DFT results

crystal; method; unit cell dimension a [Å]; observed
rock-salt titanium carbide; DFT-HSE06; 4.305; a = 4.32 Å